Zn₂InN in R3̄m by r2SCAN+SOC -> formation energy from the elements 0.14 eV atom⁻¹
Ca₂AuCuP₂ in P6̄m2 by PET-MAD-S 1.6 (machine-learned potential) -> lowest q = 0 optical phonon frequency ν_opt (minus sign if imaginary) 75.55 cm^-1
Ni₂InF₈ in C2/m by HSE06 (remark: not the ground state) -> density of states within about 0.4 eV of the Fermi energy 0.185 states/eV per atom, spin polarization around the Fermi energy 100 %, maximum site-projected spin moment 1.449 μ_B
Al₃Ga₂PAs₄ in Imm2 by PET-OMat-S (machine-learned potential) -> lowest q = 0 optical phonon frequency ν_opt (minus sign if imaginary) 65.37 cm^-1
InGa₃P₂Sb₂ in Pm, -4.5% uniaxial strain along [100] by PBEsol -> calculated E_g 0.00 eV
NbMoPtAl5 in Pmm2 by PBEsol -> resistivity ρ at 300 K 54.3 uOhm cm
SrRh₂P₂ in P3₂21 by HSE06 -> formation energy from the elements -1.18 eV atom⁻¹
TiRhAs in F4̄3m, +2% uniaxial strain along [111] by r2SCAN -> energy relative to the unstrained structure 3.908 meV atom⁻¹, uniaxial tensile stress (negative in compression) 3.864 GPa
L12 MnPt3 in Pm-3m by OFR2 -> net spin moment 1.06 Bohr magnetons per atom [experiment: saturation moment per atom 1.01 μB (Cu3Au type, 0 K, ordered state)]
Ba₅Te₃SSe in Cm, +3.6% shear strain between [001] and [010] by PET-OMAD-S (machine-learned potential) -> energy relative to the unstrained structure 4.163 meV atom⁻¹, τ 0.977 GPa
H₅NCl₂ in Imm2 by rVV10 (remark: doubtful) -> orientationally averaged effective hole mass (harmonic average) 4.145 mₑ
lithium indium telluride in P3̄m1, -1.5% uniaxial strain along [11-20] by PBEsol -> energy relative to the unstrained structure 1.009 meV atom⁻¹, uniaxial tensile stress (negative in compression) -0.843 GPa
CdSbO₂F in P2₁/m, +1% biaxial strain in the (100) plane by HSE06+D3(BJ) -> calculated E_g 3.19 eV
NaAlAsH in P6₃mc by HSE06 -> calculated direct band gap 3.349 eV
Cd₂STe in Pmn2₁, at 2 GPa by Stillinger-Weber (force field) (remark: without LO-TO splitting) -> highest-frequency Γ mode without LO–TO splitting 370 cm^-1
SnVS₄ in R3m by HSE06+D3(BJ) -> formation energy from the elements -0.62 eV atom⁻¹
ScGeSbS₄ in R3m by r2SCAN+rVV10 -> formation energy from the elements -0.96 eV atom⁻¹
K₃LuBr₆ in R3 by PBEsol -> VRH shear modulus G 4.90 GPa, Hill-averaged Young's modulus 13.17 GPa, stiffness matrix element C11 23.28 GPa, stiffness matrix element C12 14.32 GPa, stiffness matrix element C13 10.84 GPa
CaLa₂SiO₆ in R3̄ by PBEsol -> orientationally averaged effective hole mass (harmonic average) 1.449 mₑ, VRH shear modulus G 56.21 GPa, Hill-averaged Young's modulus 150.3 GPa, stiffness matrix element C11 251.0 GPa, stiffness matrix element C12 106.6 GPa
A15 Ta₃Au in Pm3̄n, +1% biaxial strain in the (001) plane by TM -> atomic volume 17.8 Å³ per atom [experiment: unstrained Ta3Au (Pm-3n): volume 17.78 Å³/atom (diffraction)]
ZnTl2SiP4 in I-42m by WC -> formation energy from the elements 0.02 eV atom⁻¹
ZnGeN2 in I-42d by HSE06@PBE -> calculated direct band gap 3.031 eV [experiment: ZnGeN2 (Pna21): band gap 3.42 eV (powder)]
Zr₂SnPtSe₈ in P3m1 by rVV10 -> density of states within about 0.4 eV of the Fermi energy 0.183 states/eV per atom, VRH shear modulus G 21.28 GPa, Hill-averaged Young's modulus 53.85 GPa, stiffness matrix element C11 111.0 GPa, stiffness matrix element C12 30.56 GPa, stiffness matrix element C13 17.98 GPa
WAu₄ in R3̄m by optB88-vdW -> atomic volume 17.7 Å³ per atom